Computed values

formula, symmetry, system, lab value, theory, remark, result
AlLuO3, "P-6m2, #187", -, -, DD-r2SCANH, -, theoretical minimum direct band gap 6.099 eV
BaSr2Ga4O9, "R32, #155", on the lattice of BaSr2In4O9, -, HSE, -, theoretical minimum direct band gap 2.279 eV
SrInAlTe4, "P4/nbm, #125", on the lattice of BaInAlTe4, -, TM, -, theoretical minimum direct band gap 1.277 eV
SiO2, "Ibam, #72", -2.4% uniaxial strain along [100], "unstrained SiO2 (P42/mnm): optical gap = 8.75 eV (single crystal, 290 K, optical absorption threshold)", HSE, -, theoretical minimum direct band gap 7.863 eV
Cd7S2Te5, "R3m, #160", -, -, r2SCAN+rVV10, -, theoretical minimum direct band gap 0.548 eV
KLiS, P-6m2, -, -, HSE, -, theoretical minimum direct band gap 3.661 eV
Mg2AgInTe4, "I-42m, #121", -, -, DFT-LDA, -, theoretical minimum direct band gap 1.078 eV
BaSrSbI, "R3m, #160", -, -, r2SCAN+SOC, -, theoretical minimum direct band gap 1.471 eV
AlN, -, +2.25% shear strain between [0001] and [11-20], "unstrained AlN (wurtzite, P63mc): band gap = 6.2 eV (298 K)", HSE, -, theoretical minimum direct band gap 5.590 eV
half-Heusler ZrIrSb, -, -, "smallest direct gap = 1.9 eV (powder, diffuse reflectance)", TASK, -, theoretical minimum direct band gap 2.328 eV
NaCu3Se2, P-3m1, -, -, GW (G0W0 from r2SCAN), -, theoretical minimum direct band gap 1.461 eV
ZnWN2, "P6_3/mmc, #194", "-2.25% biaxial strain in the (10-10) plane, other dimensions held", -, HSE, -, theoretical minimum direct band gap 2.526 eV
chalcopyrite ZnSiAs2, I-42d, -, "smallest direct gap = 2.13 eV (chalcopyrite, 300 K, A transition, pseudodirect material)", HSE, -, theoretical minimum direct band gap 1.789 eV
Cs2Na2OIBr, "I4mm, #107", -, -, HSE, -, theoretical minimum direct band gap 2.788 eV
BaCu2Se2, "P-3m1, #164", -, "BaCu2Se2 (Pnma): optical gap = 1.8 eV (roughly, at room temperature, by optical transmission and diffuse reflectance, on a polycrystal)", HISS+SOC, -, theoretical minimum direct band gap 2.052 eV
ordered AlAs0.5Sb0.5, "C222, #21", -, -, HSE, -, theoretical minimum direct band gap 1.744 eV
RbAgZnS2, "C2/c, #15", on the lattice of RbNaZnS2, "unstrained RbAgZnS2 (alloy, I4/mmm): band gap = 2.05 eV (UV-vis diffuse reflectance)", HSE, -, theoretical minimum direct band gap 2.064 eV
KSbO2, "C2/c, #15", -, -, DD-RSH-CAM, -, theoretical minimum direct band gap 4.085 eV
BaHfAs2O8, "C2/m, #12", -, -, GGA-PBEsol, -, theoretical minimum direct band gap 4.095 eV
HfZr2Co3Zn3In3, "Imm2, #44", +0.5% biaxial strain in the (001) plane, -, HSE, doubtful: the gap is so narrow that the bands may be crossed or inverted, theoretical minimum direct band gap 0.369 eV
tetragonal SiS2, I-42d, -, -, GGA-PBEsol, -, theoretical minimum direct band gap 3.005 eV
In2GaN3, P-3m1, +0.75% uniaxial strain along [0001], -, TASK, "doubtful: the run may have ended in a false, metastable or unconverged electronic or spin state", theoretical minimum direct band gap 1.475 eV
Be3Zn2SeTe4, "R3m, #160", -, -, HSE, -, theoretical minimum direct band gap 2.129 eV; directional harmonic mean hole mass ⟨1/m_h*⟩⁻¹ 0.347 m₀
Al2BP2As, I-4m2, -1.6% biaxial strain in the (001) plane, -, DFT-LDA, -, theoretical minimum direct band gap 0.622 eV
Li3CuCl4, "I-42m, #121", -, -, r²SCAN, -, theoretical minimum direct band gap 3.229 eV
MgCu2Se2, "P-3m1, #164", -, -, GGA-PBEsol, -, theoretical minimum direct band gap 0.464 eV
Rb2MgGeTe4, "I-42m, #121", -0.8% biaxial strain in the (100) plane, -, B3LYP, -, theoretical minimum direct band gap 2.111 eV
ordered GaAs0.2Sb0.8, "Imm2, #44", -, "GaAs0.2Sb0.8 (alloy, F-43m): band gap = 0.68 eV (polycrystal, 300 K, optical)", HSEsol, -, theoretical minimum direct band gap 0.562 eV
ordered BeHg2Te0.5Se2.5, "Cm, #8", -3% biaxial strain in the (001) plane, -, DFT-LDA, doubtful: the gap is so narrow that the bands may be crossed or inverted, theoretical minimum direct band gap 0.090 eV
ordered PbSnS0.5Se1.5, "Pmm2, #25", -, -, HSE, -, theoretical minimum direct band gap 0.275 eV
MgSiF6, "Fm-3m, #225", -, -, DFT-LDA, -, theoretical minimum direct band gap 7.633 eV
ordered Mg0.25Cd0.5Zn0.25Se, "R3m, #160", -, -, DFT-LDA, -, theoretical minimum direct band gap 0.751 eV